cubic Cr3Ga [Pm-3n], Ga-site Hg (Hg_{Ga}), 25% Hg
functional: r2SCAN
density of states within about 0.4 eV of the Fermi level: 0.677 states/eV per atom

cubic BaTiO3 [Pm-3m]
functional: r2SCAN
volume: 13 Å³ per atom
measured: volume = 12.87 Å³/atom (diffraction)

SrCu2Sb2 [P4/nmm], (100) surface, 11.3 Å film
functional: PET-OMAD-S (machine-learned potential)
surface energy: 0.6 J/m²

tetragonal Ca2Au2Pb [P4/mbm], (100) surface plane, 7.9 Å film
functional: r2SCAN
work function: 3.2 eV

rhombohedral BVCGe [R3m], nanosheet, 1 layer
functional: PBE+D3(BJ)
cleavage energy: 0.7 J/m²

NiSi, (001)-oriented film, about 11 Å thick, with Ge for the outermost Si
functional: LDA
density of states within about 0.2 eV of the Fermi level: 0.388 states/eV per atom

rhombohedral CdScInO4 [R3m], (11-20) surface plane, 7.0 Å film
functional: r2SCAN
electron affinity: 3.8 eV

Al2BN3, nanosheet
functional: PBEsol
electron affinity: 2.1 eV

orthorhombic Ta2O5 [Pmmn], (010) surface plane, 6.5 Å film
functional: PBEsol
electron affinity: 3.8 eV
measured: Ta2O5 (phase not stated): electron affinity = 3.3 eV

orthorhombic GaBAs2 [Pmn2_1]
functional: PET-MAD-S 1.6 (machine-learned potential)
volume: 18 Å³ per atom

rhombohedral Ti2CN [R-3m], (11-20) surface plane, 6.0 Å film
functional: LDA
work function: 3.8 eV

ScAgP2S6 [P-31c], sheet, 1 layer
functional: HSE06
ionization energy: 6.8 eV

2H-GaAs, (11-20) surface plane, 6.1 Å film
functional: r2SCAN
surface energy: 0.7 J/m²
measured: GaAs (zinc-blende, F-43m): surface energy = 0.86 J/m² ((110) face)

orthorhombic ordered Hg0.5Cd0.5Te [Fdd2]
functional: PET-OMat-S (machine-learned potential)
volume: 37 Å³ per atom

tetragonal ZnSe [P4/nmm], nanosheet, 4 layers
functional: PET-OMAD-S+D3(BJ) (machine-learned potential)
cleavage energy: 0.6 J/m²

tetragonal CeO2 [I4_1/amd], neutral missing Ce atom (v_{Ce}), 30-atom cell
functional: LDA
remark: doubtful: the moment doesn't fit the electron count, so bands are partly filled on this k-mesh
net spin moment of the cell: 1.096 μB
largest spin moment on one atom: 0.097 μB

orthorhombic Pt4Ni2CuAgAl8 [Imm2]
functional: PBEsol
remark: doubtful: it includes the strain energy of another functional's geometry
formation energy: -0.7 eV per atom

orthorhombic AlTaO4 [Cmmm]
functional: PBEsol
mean electronic relative permittivity: 4.699
long-wavelength refractive index (mean over directions): 2.168

rhombohedral NaBiTe2 [R-3m], (11-20) surface plane, 4.5 Å film
functional: HSE06@PBE
calculated band gap: 2.2 eV

CaIrO3 [Cmcm]
functional: LDA
density of states within about 0.4 eV of the Fermi level: 0.529 states/eV per atom

orthorhombic IrPt [Pmmn]
functional: r2SCAN
density of states within about 0.2 eV of the Fermi level: 1.039 states/eV per atom
mean Fermi velocity: 4.184 10⁵ m/s

rock-salt ScN [Fm-3m], (110) surface, 9.6 Å film
functional: PBE
electron affinity: 2.9 eV

Co3NiSi4 [R3], neutral Si vacancy (next to 6 Co, 1 Ni and 6 Si), 32-atom cell
functional: r2SCAN
density of states within about 0.4 eV of the Fermi level: 0.324 states/eV per atom

rhombohedral PtTe [R-3m], neutral missing Te atom (v_{Te}), 28-atom cell
functional: rev-vdW-DF2
density of states within about 0.4 eV of the Fermi level: 0.501 states/eV per atom